ZrO2 [No. 137], under uniaxial strain of +1% in the [110] direction, other dimensions fixed by PBE => calculated band gap 3.94 eV; vs measured: unstrained ZrO2 (tetragonal, P42/nmc): band gap 5.8 eV
ZrNb2N3 [P-62m], on the lattice of TaNb2N3 by optB88-vdW => density of states within about 0.4 eV of the Fermi level 0.323 states/eV per atom
SnSSe, two-dimensional (2D) nanosheet, +2% in-plane biaxial strain by PBEsol (remark: doubtful) => electron affinity 5.49 eV
Co3Ir [No. 65] by PBE => calculated band gap 0.00 eV
TaMo2S5Se, sheet by vdW-DF-cx (remark: doubtful) => work function 5.97 eV
AgCr2Te4 [No. 227], +0.5% equibiaxial strain in (001) by PET-OMat-S (machine-learned potential) => volume 27.3 Å³ per atom; vs measured: unstrained AgCr2Te4 (Fd-3m): volume 26.25 Å³/atom (diffraction)
CSiO4 [No. 216] by PBEsol => shear modulus (Hill average) 70.83 GPa, Young's modulus (Hill average) 188.4 GPa, elastic constant C11 240.3 GPa, elastic constant C12 156.5 GPa, elastic constant C44 100.7 GPa
CsO3Cl [No. 62] by PBEsol => volume 22.1 Å³ per atom; vs measured: CsO3Cl (R3m): volume 19.67 Å³/atom (298 K, diffraction)